First-principles data

DFT-r2SCAN run on CsY2TlSe4 (space group P-6m2), uniaxially strained by +1% along [0001], zero transverse strain finished: static dielectric constant = 14.8
DFT-PBEsol run on Ga2SiSe (space group I-42d), +1% biaxial strain in the (100) plane (remark: doubtful) finished: static dielectric constant = 16.6
DFT-PBEsol run on InGa2AlO6 (space group R-3), +1.5% biaxial strain in the (0001) plane finished: static dielectric constant = 14.6
DFT-PBEsol run on zincblende ZnS, [110]–[001] shear strain: +2.25% finished: static dielectric constant = 9.0; vs lab value: unstrained ZnS (F-43m): static permittivity 8.9 (300 K, oscillator fit to infrared reflectivity)
DFT-PBEsol run on In2Ga2AlP5 (space group R3m) (remark: doubtful) finished: static dielectric constant = 13.0
DFT-r2SCAN run on Ba3SrAsSbBr2 (space group Pm) (remark: doubtful) finished: static dielectric constant = 14.6
DFT-PBEsol run on MgZn3STe3 (space group R3m) (remark: doubtful) finished: static dielectric constant = 10.6
DFT-r2SCAN run on Ga4S4TeSe (space group Imm2) finished: static dielectric constant = 8.0
DFT-r2SCAN run on BaGa2Se4 (space group Cccm) finished: static dielectric constant = 9.2
DFT-r2SCAN run on Zn2AlNO2 (space group Cmc21) finished: static dielectric constant = 8.9
DFT-PBEsol run on BiPO4 (space group Cmcm) (remark: doubtful: two programs disagree under PBEsol) finished: static dielectric constant = 41.2
DFT-r2SCAN run on NbRuP (space group F-43m) finished: static dielectric constant = 32.8
DFT (LDA) run on InAlO3 (space group P21/m) finished: static dielectric constant = 8.3
DFT-r2SCAN run on orthorhombic perovskite BiInO3 (space group Pna21), +1.2% (001) biaxial strain finished: static dielectric constant = 54.6; vs lab value: BiInO3 (Pnma): static permittivity 45 (film, impedance analyser)
DFT-PBEsol run on SnSiO4 (space group Pnc2) finished: static dielectric constant = 16.8
r²SCAN+D4 run on Ba2CdF6 (space group P-3m1) finished: static dielectric constant = 26.2
DFT-PBEsol run on Rb3SbSe4 (space group I-43m) finished: static dielectric constant = 8.1
DFT-PBEsol run on KRb3Cl4F4 (space group Amm2) finished: static dielectric constant = 8.6
r²SCAN+D4 run on Mg2CdZnSe4 (space group P-4m2) finished: static dielectric constant = 8.1
DFT-r2SCAN run on MgHfSiO5 (space group Cc) finished: static dielectric constant = 10.9
DFT-r2SCAN run on Fr2Ag2TiTe4 (space group C222) finished: static dielectric constant = 9.1
DFT-PBEsol run on InGaSTe2 (space group Cc), -1% biaxial strain in the (001) plane (remark: doubtful) finished: static dielectric constant = 13.6
DFT-PBEsol run on CaLa2SiO6 (space group R-3) finished: static dielectric constant = 24.6
DFT-PBEsol run on NaLaBi2O6 (space group R3) (remark: doubtful) finished: static dielectric constant = 26.6